Calculated properties

AsF5 in I4/m, biaxially strained by +0.8% in the (001) plane / r²SCAN+D4 / strain energy 0.123 meV/atom / direction-averaged in-plane stress σ_ip (positive for tension) 0.190 GPa
zinc-blende BeO / PBE / volume 7.0 Å³ per atom; vs lab value: BeO (P63mc): volume = 6.90 Å³/atom (diffraction)
ordered Ge0.8Si0.2 in Imma, biaxially strained by -0.75% in the (010) plane / Tersoff (force field) / volume 21.8 Å³ per atom
Fe2Co3Pt3 intermetallic in Fmmm, constrained to the Fe2Co3Ni3 lattice / PBEsol / average nearest-neighbor distance 2.459 Å / mean Pt-site bond distance (CN = 12) 2.465 Å
ordered PbGe0.25Sn0.75 in Cm / r²SCAN / formation enthalpy 0.15 eV atom⁻¹
NbW6 intermetallic in Fmmm / PET-MAD-S 1.6 (machine-learned potential) (remark: without LO-TO splitting) / highest-frequency Γ mode without LO–TO splitting 198 1/cm
lithium vanadium fluoride Li2VF6 in P-3m1 / r²SCAN (remark: doubtful: the average over energy may be far from the value at the Fermi level itself, and can even change the other way) / density of states within about 0.2 eV of the Fermi energy 0.814 states/eV per atom
stannite GaZn2CuS4, +2% [001] uniaxial strain / PBEsol / volume 18.8 Å³ per atom; vs lab value: unstrained GaZn2CuS4 (I-42m): volume = 19.03 Å³/atom (299 K, diffraction)
cubic SnBaO3 / PBE (remark: doubtful) / static dielectric constant ε_0 22.6; vs lab value: static permittivity = 20 (perovskite, ceramic, 293 K, at 1 MHz)
trigonal Te / r²SCAN (remark: doubtful: it relaxed to a cell whose proportions differ from the given one's by over 8%) / polycrystalline shear modulus in the Voigt-Reuss-Hill approximation 11.47 GPa / Young's modulus (Voigt–Reuss–Hill average) 27.93 GPa / single-crystal elastic constant C11 20.97 GPa / single-crystal elastic constant C12 5.46 GPa / single-crystal elastic constant C13 17.03 GPa; vs lab value: shear modulus = 16 GPa (trigonal), Young's modulus = 41 GPa, C11 = 33 GPa, C12 = 8 GPa, C13 = 25.7 GPa (single crystal)
half-Heusler FeNbSb, +1.5% [001] uniaxial strain / PET-OMat-S (machine-learned potential) / strain energy 3.290 meV/atom / uniaxial stress (+ tensile, − compressive) 3.885 GPa
gold vanadium oxide Au4VO4 in I-42m, +2% [001] uniaxial strain / PBEsol / volume 14.9 Å³ per atom